Computed values

[vdW-DF-cx] Cd1 Cl6 Cs1 Ir1 [No. 149]: bulk modulus = 22 GPa
[r2SCAN-L] Al3 Ru2 [No. 139]: calculated Eg = 0.00 eV
[GGA-PBEsol] Al1 C2 Hf7 N2 [No. 25], under 8 GPa pressure: density of states within about 0.4 eV of the Fermi energy = 0.475 states/eV per atom
[r²SCAN] La4Ru4AlGa [C2]: lattice constant a = 10.16 Å, unit-cell edge length b = 5.932 Å, unit-cell parameter c = 7.880 Å, mass density = 7.917 g/cm3, ⟨dNN⟩ = 2.593 Å, conventional-cell β = 111.0 degrees
[PET-OMAD-S (machine-learned potential)] K1 S2 Zr1 [No. 166]: V/N = 21.7 Å³/atom
[GGA-PBEsol] Ge1 Hf2 Si2 V1 [No. 65]: V/N = 15.8 Å³/atom
[PBEsol+SOC] Hf1 S4 V1 [No. 82], ferromagnetically ordered: calculated Eg = 0.00 eV
[PET-OMat-S (machine-learned potential)] Be1 S7 Zn6 [No. 160]: c44 = 31.85 GPa, Poisson's ratio (Hill) = 0.287, aggregate compressional wave velocity VP = 5.566 km s⁻¹, transverse acoustic velocity vT in polycrystalline form = 3.042 km s⁻¹, Debye temperature ΘD from the average sound velocity = 376.0 K
[rev-vdW-DF2] VSn2Pt2Se10 [P-3m1]: lattice constant a = 3.769 Å, unit-cell parameter c = 27.79 Å, mass density = 7.132 g/cm3, ⟨dNN⟩ = 2.616 Å
[GGA-PBEsol] B6P5As [Cm], +3.38% shear strain between [001] and [010]: electron band mass = 0.32 mₑ
[HSEsol] skippenite (Bi2Se2Te) [R-3m], +3.6% uniaxial strain along [0001], other dimensions held: calculated min. direct gap = 1.493 eV, median ħω of optical transitions = 2.929 eV; vs experiment: unstrained Bi2Se2Te (alloy, R-3m): band gap 0.25 eV (ARPES at 10-80 K)
[GFN1-xTB (tight binding)] Al1 Ga4 In1 P6 [No. 25], uniaxially strained by +3% along [001]: V/N = 22.9 Å³/atom
[HSE] molybdenum trisulfide [No. 63] (remark: doubtful: it includes the strain energy of another functional's geometry): formation energy from the elements = -0.02 eV atom⁻¹; vs experiment: MoS3 (phase not stated): formation enthalpy -61.2 kcal/mol, or -0.663 eV/atom (298 K)
[GGA-PBEsol] In1 Ir4 Tl1 U4 [No. 83], biaxial ε∥ = +1.5%, (001) plane: V/N = 20.3 Å³/atom
[r²SCAN] Cs1 Sb1 Te2 [No. 160], [0001], [11-20] shear strain component = +1.2%: strain-induced change in total energy = 0.301 meV atom⁻¹, σ_shear = 0.201 GPa
[rev-vdW-DF2] Li1 O2 P1 [No. 11]: formation energy from the elements = -1.88 eV atom⁻¹
[r2SCAN+rVV10] ZrTiSe2Te2 [P3m1], at 1.5 GPa: density of states within about 0.2 eV of the Fermi energy = 0.282 states/eV per atom
[GGA-PBEsol] Eu1 Ir2 Sb2 [No. 139]: formation energy from the elements = -0.42 eV atom⁻¹
[HLE16] Br3 Cd1 H3 S1 [No. 1], in the H3CdSI3 lattice: electron band mass = 0.65 mₑ
[SevenNet-l3i5 (machine-learned potential)] Co4 La1 Sn2 Y2 [No. 12]: shear modulus (VRH average) = 28.37 GPa, Hill Young's modulus EH = 76.49 GPa, Poisson's ratio (Hill) = 0.348, aggregate compressional wave velocity VP = 4.082 km s⁻¹, transverse acoustic velocity vT in polycrystalline form = 1.971 km s⁻¹, Debye temperature ΘD from the average sound velocity = 243.2 K
[MACE-MPA-0 (machine-learned potential)] Nb1 Ta1 Zr1 [No. 156]: c44 = 27.34 GPa, Poisson's ratio (Hill) = 0.419, aggregate compressional wave velocity VP = 3.846 km s⁻¹, transverse acoustic velocity vT in polycrystalline form = 1.438 km s⁻¹, Debye temperature ΘD from the average sound velocity = 179.8 K
[CHGNet 0.3.0+D3(BJ) (machine-learned potential)] Al1 Cl6 Sb1 [No. 12], biaxial ε∥ = +1%, (010) plane: V/N = 27.9 Å³/atom
[GGA-PBEsol] Ag1 Ir2 Rh3 [No. 156]: formation energy from the elements = 0.12 eV atom⁻¹
[r²SCAN] Al3 Co1 Cu8 Ti4 [No. 123] (remark: doubtful): formation energy from the elements = -0.15 eV atom⁻¹